DFT results

calcite-type ZnCO3, at 5 GPa / GGA-PBEsol / mean atomic volume: 9.0 Å^3/atom [measured: ZnCO3 (R-3c) at ambient pressure: volume 9.39 Å³/atom (diffraction)]
MoCo2Al (No. 123) / GGA-PBEsol / room-temperature resistivity: 9.7 uOhm cm
vacancy-ordered double perovskite Cs2TeCl6 (Fm-3m) / PET-OMat-S (machine-learned potential) / mean atomic volume: 35.5 Å^3/atom [measured: volume 31.65 Å³/atom (diffraction)]
TiRu (No. 221), on the lattice of ZrRu / GGA-PBEsol / N(E) within ~0.2 eV of E_F: 0.285 states/eV per atom / Drude ħω_p (rms average over x, y and z): 3.829 eV / ρ × λ (directional average): 20.44 10⁻¹⁶ Ω m²
alpha-AlF3 (R-3c), at 2.5 GPa / PET-MAD-S 1.6+D3(BJ) (machine-learned potential) / lowest Γ-point phonon frequency excluding acoustic modes (imaginary reported as negative): 171.8 cm^-1 / lattice thermal conductivity (κ_xx + κ_yy + κ_zz)/3 at 300 K: 23.97 W/mK / phonon thermal conductivity perpendicular to the c-axis at 300 K: 19.90 W/mK / κ_L,c(300 K): 32.10 W/mK / isotopically pure lattice thermal conductivity κ_pure at 300 K, averaged over x, y and z: 23.97 W/mK [measured: AlF3 (phase not stated): thermal conductivity 0.31 W/(m K) (cross-plane, 0.194-0.544 um film on sapphire)]
MoRuCo2 (P4/mmm) / GGA-PBEsol / ρ × λ (directional average): 8.694 10⁻¹⁶ Ω m² / ab-plane ρ × λ: 10.22 10⁻¹⁶ Ω m² / c-axis resistivity scaling figure of merit (ρ_0λ): 6.695 10⁻¹⁶ Ω m² / Hill-averaged Poisson ratio: 0.265 / longitudinal sound velocity v_l (polycrystalline): 6.971 km/s / v_t (polycrystal): 3.943 km/s
PbF2 (Fm-3m), at 15 GPa / GGA-PBEsol / computed min. direct gap: 4.390 eV [measured: PbF2 (cubic, Fm-3m) at ambient pressure: band gap 5.0 eV]
InGaN2 (No. 160) / GGA-PBEsol / arithmetic mean of the Voigt and Reuss shear moduli: 70.04 GPa / E_Hill: 182.7 GPa / c11: 263.1 GPa / c12: 101.4 GPa / c13: 88.75 GPa
MoSiC2 (No. 186) / r²SCAN / N(E) within ~0.2 eV of E_F: 0.310 states/eV per atom
B2 RuAl (No. 221) / GGA-PBEsol / formation energy: -0.63 eV atom⁻¹ [measured: formation enthalpy -120 kJ/mol]
CdHgSe2 (No. 156) / RPBE / formation energy: -0.53 eV atom⁻¹
MgGeSe3 (No. 148) / DFT-LDA / N(E) within ~0.2 eV of E_F: 0.100 states/eV per atom